Calculated properties

1. tetragonal BaO₂ (space group #139), sheared by +3.6% between the [001] and [100] axes: GGA-PBE low-frequency dielectric constant 18.6; vs experiment: unstrained BaO2 (I4/mmm): static permittivity 10.7 (298 K, at 2 MHz)
2. rocksalt HRb: GGA-PBEsol low-frequency dielectric constant 8.4
3. PI3 (space group R-3): PBE+D3(BJ) low-frequency dielectric constant 10.3; vs experiment: PI3 (P63): static permittivity 3.66 (293 K, at 375 MHz)
4. α-quartz O₂Si (space group #154), (0001) in-plane biaxial strain of -1.2%: GGA-PBE low-frequency dielectric constant 4.6; vs experiment: unstrained O2Si (quartz, P3121): static permittivity 4.52
5. InGa₂AlP₄ (indium gallium aluminum phosphide) (space group #115): GGA-PBEsol low-frequency dielectric constant 12.6
6. w-AlN, [112̄0] axis strained uniaxially by -1.5%: GGA-PBEsol low-frequency dielectric constant 8.5; vs experiment: unstrained AlN (P63mc): static permittivity 8.9
7. wurtzite TeZn: RPBE+U low-frequency dielectric constant 11.2; vs experiment: TeZn (F-43m): static permittivity 10.1
8. CdMg₃S₃Se₃Zn₂ (space group #157), +2.4% strain along the [0001] axis, no transverse cell relaxation: GGA-PBEsol low-frequency dielectric constant 8.7
9. MgZnO₂ (magnesium zinc oxide) (space group #122), (100) in-plane biaxial strain of +1%: GGA-PBEsol low-frequency dielectric constant 7.5
10. hexagonal La₂O₂S, (0001) in-plane biaxial strain of -0.75%: GGA-PBE (remark: doubtful) low-frequency dielectric constant 17.2
11. YSc₂In₂N₅ (yttrium scandium indium nitride) (space group #44), (001) in-plane biaxial strain of -1%: DFT-LDA (remark: doubtful) low-frequency dielectric constant 47.4
12. CdZnS₂ (cadmium zinc sulfide) (space group #115): GGA-PBEsol low-frequency dielectric constant 9.6
13. AlAsInP (space group #156), (0001) in-plane biaxial strain of -1%: GGA-PBEsol (remark: doubtful) low-frequency dielectric constant 12.4
14. InBN2 (space group P3m1): GGA-PBE (remark: doubtful) low-frequency dielectric constant 42.8
15. STeZn₂ (space group #115): GGA-PBE (remark: doubtful) low-frequency dielectric constant 11.5
16. wurtzite AlAs, (0001) in-plane biaxial strain of +3%: DFT-LDA (remark: doubtful) low-frequency dielectric constant 12.0; vs experiment: unstrained AlAs (zincblende, F-43m): static permittivity 10.1 (298 K)
17. M'-YTaO4 (space group P2/c): GGA-PBE low-frequency dielectric constant 18.3
18. wurtzite BP, at p = 7.5 GPa: GGA-PBEsol low-frequency dielectric constant 9.5; vs experiment: BP (F-43m) at ambient pressure: static permittivity 11
19. Ti2N2O (space group I4/mmm): GGA-PBEsol (remark: doubtful) low-frequency dielectric constant 32.7
20. cubic F₂Sr (space group #225): PBE+D4 low-frequency dielectric constant 7.3; vs experiment: static permittivity 6.5 (fluorite, 298 K)
21. Al₄As₃Sb (space group #215): GGA-PBE (remark: doubtful) low-frequency dielectric constant 12.5
22. CaCdO₆Si₂ (space group #15), same cell size and shape as CaZnSi₂O₆: DFT-LDA low-frequency dielectric constant 8.2
23. ScAlO3 (space group C2/m), +1.6% biaxial strain in the (001) plane, other dimensions held: GGA-PBEsol low-frequency dielectric constant 12.6
24. 3C-SiC (space group F-43m), +3% uniaxial strain along [110], other dimensions held: GGA-PBEsol low-frequency dielectric constant 10.6; vs experiment: unstrained SiC (3C, F-43m): static permittivity 9.7 (298 K)